{"formula": "hexagonal perovskite NiBaO3", "case": "Eu incorporated on the Ba sublattice, 1 in 6", "xc": "DFT (r2SCAN)", "energy of substitution [eV]": -0.03}
{"formula": "trigonal Sc2YS3", "sg": "P-3m1", "case": "(10-10) facet, 12.9 Å film", "xc": "DFT (PBEsol)", "work function φ [eV]": 3.70}
{"formula": "tetragonal Si5C3", "sg": "I-42m", "case": "neutral Si vacancy (3-fold site), 40-atom cell, C-rich", "xc": "r2SCAN+D3(BJ)", "remark": "doubtful: a label or description may not fit the structure that was computed", "formation energy E_f [eV]": 2.71}
{"formula": "trigonal Al2SrGe2O8", "sg": "P-3", "case": "Ga incorporated on the Ge sublattice, 12.5% Ga", "xc": "r2SCAN+rVV10", "calculated largest spacing between adjacent energy levels near the Fermi level [eV]": 3.379, "calculated electronic gap between occupied and empty levels [eV]": 1.113}
{"formula": "Zr2PtNi2", "sg": "P4/mbm", "xc": "DFT (r2SCAN)", "cell volume per atom [A^3/atom]": 15.7}
{"formula": "tetragonal SnIn2ZnSr", "sg": "I4mm", "case": "(100) facet, 9.5 Å film", "xc": "DFT (r2SCAN)", "work function φ [eV]": 3.94}
{"formula": "MgScPtAu", "sg": "F-43m", "case": "(110) surface, 4.6 Å film", "xc": "DFT (r2SCAN)", "avg. NN distance r_NN [Å]": 2.661, "slab thickness between the outermost nuclei [Å]": 2.503, "minimum atomic pair distance r_min [Å]": 2.589}
{"formula": "orthorhombic Rh3MgB", "sg": "Amm2", "xc": "HSE03", "N(E) within ~0.4 eV of E_F [states/eV per atom]": 0.548}
{"formula": "perovskite SnCdO3", "case": "Se incorporated on the O sublattice (3-fold site), 4.17% Se", "lab value": "undoped SnCdO3 (Pnma): optical gap 3.0 eV (at an unstated temperature)", "xc": "GW (G0W0 from PBE)", "calculated largest spacing between adjacent energy levels near the Fermi level [eV]": 1.324, "calculated electronic gap between occupied and empty levels [eV]": 1.324}
{"formula": "orthorhombic Hg4CdS2Se3", "sg": "Imm2", "case": "(100) facet, 8.5 Å film", "xc": "DFT (r2SCAN)", "E_vac − E_VBM [eV]": 5.69}
{"formula": "Co2NiCuAl4", "sg": "P4mm", "xc": "DFT (r2SCAN)", "N(E) within ~0.4 eV of E_F [states/eV per atom]": 0.385}
{"formula": "TlSe-type GaInSe2", "case": "(100) facet, 4.1 Å film", "xc": "DFT (PBEsol)", "E_surf [J/m²]": 0.31}
{"formula": "D03-ordered AlFe3", "case": "Ru incorporated on the Al sublattice, 1 in 8", "xc": "DFT (r2SCAN)", "remark": "doubtful", "energy of substitution [eV]": 0.59}
{"formula": "orthorhombic MgBaO2", "sg": "Pnma", "case": "(001) facet, 12.0 Å film", "xc": "WC", "remark": "doubtful: it includes the strain energy of another functional's geometry", "E_surf [J/m²]": 0.96}
{"formula": "monoclinic Mo2SSe2Te", "sg": "Cm", "case": "freestanding sheet, 1 layer", "xc": "HSE06+D3", "remark": "doubtful", "E_vac − E_VBM [eV]": 5.31}
{"formula": "Zn4S2SeTe", "sg": "I-4", "case": "As substituting for Se, 1 in 5", "xc": "DFT (r2SCAN)", "energy of substitution [eV]": 2.12}